DFT results

Formula  Space group  Functional  Electron-phonon coupling parameter λel-ph  expt.
B1 Ba1 Ir2 P1  P4/nmm  linear response in r2SCAN  0.64  -
Ca1 H1 Si1  R3̄m  linear response in r2SCAN  0.32  -
Mg6 Sc1  R3̄m  linear response in PBEsol  0.34  -
ReTc3  P-6m2  linear response in PBEsol  0.82  -
Ge5 La1  Immm  linear response in PBEsol  0.83  -
ZrTa2Mo  Fm-3m  linear response in PBEsol  1.21  -
L12 Pd3Au  Pm-3m  linear response in PBEsol  0.24  -
Cs2AgGeBr4Cl2  I4/mmm  linear response in PBEsol  0.71  -
ordered Ta₀.₂₅Nb₀.₇₅  Fm3̄m  linear response in PBEsol  1.17  -
Au1 Bi1 Na1  F4̄3m  linear response in PBEsol  0.37  -
Cu2 P1  Fm3̄m  linear response in r2SCAN  0.30  -
Ca1 Ir2 Si2  I4/mmm  linear response in PBEsol  0.21  -
Nb5W  P4/mmm  linear response in PBEsol  0.92  -
AuCu3-type ThSn3  Pm-3m  linear response in PBEsol  0.59  -
Hf1 Nb4 Ta1  P4/mmm  linear response in PBEsol  1.64  -
rock-salt SnSb  Fm3̄m  linear response in PBEsol  0.59  SnSb (alloy, R-3m): electron–phonon coupling constant 0.52 (by McMillan's formula, inverted McMillan formula)
As1 Pd2  P6̄2m  linear response in PBEsol  0.81  -
Ce1 Li1 P2 Pd2  P3̄m1  linear response in PBEsol  0.49  -
Ta6 Ti1 W1  R3m  linear response in PBEsol  0.89  -
H8 Lu1 Nb3  Pm3̄m  linear response in PBEsol  0.44  -
B2 Rh1 Ti2  Cmmm  linear response in PBEsol  0.43  -
B2 Li1 Ru2  P4/mbm  linear response in PBEsol  0.48  -
Al1 P2  Pa3̄  linear response in PBEsol  0.55  -
As2 P3 S1 Sn6  Cmmm  linear response in r2SCAN  0.84  -
Y2Zr2TcH6  I4/mmm  linear response in r2SCAN  0.24  -
Al1 Hf1 Tc2  Fm3̄m  linear response in PBEsol  0.84  -
Au3 Na2 Sn1  R3̄m  linear response in r2SCAN  0.44  -
N2 Pa1 Sr1  P6₃/mmc  linear response in PBEsol  0.30  -
Na2PtH3  P42/mmc  linear response in PBEsol  0.34  -
Hf2Nb5Pt  P4/mmm  linear response in PBEsol  0.81  -
N2 Y1 Zr1  I4₁/amd  linear response in r2SCAN  0.64  -
Li1 Mg1 Pt1 Sn1  F4̄3m  linear response in PBEsol  0.32  -